Calculated properties

At the r2SCAN meta-GGA level, Ti3ZrN2 in Amm2, No. 38 shows a formation enthalpy of -1.41 eV atom⁻¹.

According to HSE06 hybrid DFT, delafossite copper gallium oxide in R-3m, No. 166 (+2% biaxial (0001) strain at constant perpendicular cell length) has a calculated band gap E_g of 2.25 eV. In the lab, unstrained CuGaO2 (R-3m) shows a band gap of 2.55 eV (powder, optical absorption).

According to HSE06 hybrid DFT, zinc-blende copper iodide has a calculated band gap E_g of 2.73 eV. Measurements on CuI (F-43m) find a band gap of 3.12 eV (zincblende, 4 K, exciton absorption series).

At the DFT (PBEsol) level, Ni2ZrSi2 in I4/mmm, No. 139 shows an average volume per atom of 13.4 Å³/atom. In experiments on it, the volume is 13.61 Å³/atom (diffraction).

According to DFT (PBE), Mg2HfB6 in R-3m, No. 166 has an average volume per atom of 9.8 Å³/atom.

According to r2SCAN meta-GGA, HfTaC2 in P4/nmm has an elastic stiffness coefficient c33 of 646.6 GPa, an elastic stiffness coefficient c44 of 205.2 GPa, a ν_VRH of 0.193, an isotropic aggregate V_P of 6.587 km s⁻¹, a polycrystalline shear wave velocity of 4.063 km s⁻¹ and a Θ_D (elastic) of 587.2 K.

At the PBEsol+D3(BJ)+SOC level, B1 calcium telluride (external pressure of 4 GPa) shows a calculated direct band gap of 2.001 eV.

At the RPBE level, Al2SbP in R-3m, No. 166 shows an electronic density of states near the Fermi level (within about 0.2 eV) of 0.384 states/eV per atom, a mean Fermi speed of 8.538 10⁵ m/s, a Drude ħω_p (rms average over x, y and z) of 6.513 eV, an in-plane Drude plasma frequency of 6.811 eV, a ħω_p,c of 5.871 eV and an orientationally averaged ρλ figure of merit of 11.27 10⁻¹⁶ Ω m².

At the DFT-LDA level, TiZrC in R3m, No. 160 shows an average volume per atom of 14.4 Å³/atom.

At the DFT (PBE) level, NbZrCN in P3m1, No. 156 (in the VNbCN lattice) shows a calculated band gap E_g of 0.00 eV.

According to PBE+D3(BJ), antifluorite sodium telluride has an orientationally averaged effective hole mass (harmonic average) of 0.634 m_e.

At the PBE0@PBE level, wurtzite zinc(II) oxide (ε = +2.25% along [0001], all other strain components zero) shows a calculated direct band gap of 3.234 eV. As measured, unstrained ZnO (P63mc) has a band gap of 3.2 eV (bulk).

At the DFT (PBEsol) level, perovskite-type Rh3LaB shows an electronic density of states near the Fermi level (within about 0.2 eV) of 0.725 states/eV per atom, an arithmetic mean of the Voigt and Reuss shear moduli of 71.92 GPa, an E_Hill of 191.2 GPa, an elastic stiffness coefficient c11 of 326.7 GPa, an elastic stiffness coefficient c12 of 116.3 GPa and an elastic stiffness coefficient c44 of 55.51 GPa.

According to DFT (PBE), Ni3Si in Pm-3m (-1.6% uniaxial strain along [110]) (remark: doubtful) has an electronic density of states near the Fermi level (within about 0.2 eV) of 0.468 states/eV per atom.

At the PET-OMat-S+D3(BJ) (machine-learned potential) level, SiSn in P-6m2 (-0.8% biaxial strain in the (0001) plane) shows an average volume per atom of 26.7 Å³/atom.

According to GLLB-SC, ZnBa2N2 in I4/mmm, No. 139 has an effective mass of electrons of 0.68 m_e.

According to PET-OMAD-S (machine-learned potential), α-aluminum has a ν_VRH of 0.302, an isotropic aggregate V_P of 6.884 km s⁻¹, a polycrystalline shear wave velocity of 3.668 km s⁻¹ and a Θ_D (elastic) of 482.4 K. As measured, it has a Poisson's ratio of 0.33 (cast), a longitudinal speed of sound of 6374 m/s, or 6.374 km/s (isotropic, derived from tabulated elastic moduli), a transverse speed of sound of 3.111 km/s (293 K) and a Debye temperature of 426 K (calorimetric, limit T to 0 K).

At the DFT (PBEsol) level, zinc-blende aluminium phosphide (+1.6% [001] uniaxial strain) shows an orientationally averaged effective hole mass (harmonic average) of 0.341 m_e, an arithmetic mean of the Voigt and Reuss shear moduli of 45.90 GPa, an E_Hill of 116.7 GPa, a ΔE vs. the undeformed cell of 1.380 meV atom⁻¹ and a longitudinal stress in uniaxial tension (+) or compression (−) of 1.386 GPa.

According to PET-MAD-S 1.6 (machine-learned potential), Nb2Ta in Fd-3m, No. 227 (in the TaV2 lattice) has a minimum optical phonon frequency ω_min at the Γ point (imaginary modes negative) of 164.7 cm^-1.

At the PET-OMat-S (machine-learned potential) level, SnPb2Li in Fm-3m, No. 225 (remark: without LO-TO splitting) shows a highest-frequency Γ mode without LO–TO splitting of 156 cm^-1.

According to DFT (PBEsol), Ti2ZrHfN4 in Cmmm, No. 65 has an electronic density of states near the Fermi level (within about 0.2 eV) of 0.402 states/eV per atom.

At the PBE+D3(BJ) level, 1T-tin(IV) sulfide (external pressure of 1 GPa) shows an average volume per atom of 21.8 Å³/atom.

At the DFT (PBEsol) level, ZnHgSeTe in R3m, No. 160 shows a lattice parameter a of 4.291 angstrom, a c-axis lattice parameter of 21.34 angstrom, a density of 6.920 g/cc and a mean nearest-neighbour (NN) spacing of 2.593 angstrom.

According to PET-OMAD-S (machine-learned potential), copper indium sulfide (CuInS2) in R-3m, No. 166 has a bulk elastic modulus of 62 GPa. In experiments on CuInS2 (I-42d), the bulk modulus is 75 GPa.